r2SCAN+rVV10 run on MnI2 (P-3m1, #164) finished: atomic volume = 34 A^3/atom
r²SCAN run on RbPtCu5AlAs2 (P3m1, #156) finished: atomic volume = 18 A^3/atom
r²SCAN run on BaTi15C12S6 (P-31m, #162) finished: atomic volume = 13 A^3/atom
r2SCANh run on Lu15AgTi7WO40 (P1) finished: atomic volume = 14 A^3/atom
r²SCAN run on HfZrSi (P4/mbm, #127) finished: atomic volume = 19 A^3/atom
r2SCAN+rVV10 run on BiAs3O6 (P4_332, #212) finished: atomic volume = 16 A^3/atom
r²SCAN run on GeNb3N4 (P-3m1, #164) finished: atomic volume = 11 A^3/atom
r²SCAN run on tetragonal Mo5Si3 (I4/mcm) finished: atomic volume = 14 A^3/atom [experiment: volume 14.17 Å³/atom (diffraction)]
r²SCAN run on CsCa3O (P4mm) finished: atomic volume = 45 A^3/atom
r²SCAN run on LaCu6Ti8O24 (Pm-3, #200) finished: atomic volume = 10 A^3/atom
r²SCAN run on Ba2Pd3Ag14 (R-3m) finished: atomic volume = 20 A^3/atom
r²SCAN run on BaSrScWO5N (Imm2, #44) finished: atomic volume = 14 A^3/atom
GGA-PBEsol run on Ti2Ir3Ga (C2/m, #12) finished: atomic volume = 14 A^3/atom
r²SCAN run on YbHf7O6N6 (Pa-3, #205) finished: atomic volume = 13 A^3/atom
r²SCAN run on Li2TiTeO6 (Pnn2, #34) finished: atomic volume = 10 A^3/atom
r²SCAN run on Sc2Te2S (R-3m) finished: atomic volume = 27 A^3/atom
r2SCAN+rVV10 run on NaInGeSe4 (Pnma, #62) finished: atomic volume = 27 A^3/atom
r²SCAN run on inverse perovskite Nd3SnN finished: atomic volume = 25 A^3/atom
r²SCAN run on Sc3ZrN (Pm-3m, #221) finished: atomic volume = 19 A^3/atom
r2SCAN+rVV10 run on K4AgBiSe (Imma, #74) finished: atomic volume = 35 A^3/atom
r²SCAN run on Ir2InSi2 (I4/mmm) finished: atomic volume = 16 A^3/atom
r²SCAN run on HfS2 (P-3m1, #164) finished: atomic volume = 24 A^3/atom
r²SCAN run on KV5Se8 (C2/m) finished: atomic volume = 21 A^3/atom
HSE run on Ca6NiCu5As6 (Amm2, #38) finished: atomic volume = 20 A^3/atom
r2SCAN+U run on TiO2 (C2/m, #12) finished: atomic volume = 12 A^3/atom [experiment: TiO2 (P42/mnm): volume 10.41 Å³/atom (diffraction)]
r2SCAN+rVV10 run on Cu2MgI4 (I-42m, #121) finished: atomic volume = 32 A^3/atom
HSEsol run on HgTe2 (P3_221, #154) finished: atomic volume = 31 A^3/atom
r2SCAN+rVV10 run on KPtVO4 (C2/m, #12) finished: atomic volume = 16 A^3/atom
r²SCAN run on Ba7Ru8O32 (P-4, #81) finished: atomic volume = 17 A^3/atom
r²SCAN run on Pb6Zr15N10 (P-3m1, #164) finished: atomic volume = 16 A^3/atom
r²SCAN run on Zr2Mn3Al9 (Cmcm, #63) finished: atomic volume = 16 A^3/atom
r²SCAN run on Ni14Cu10Ag3 (P-3m1) finished: atomic volume = 12 A^3/atom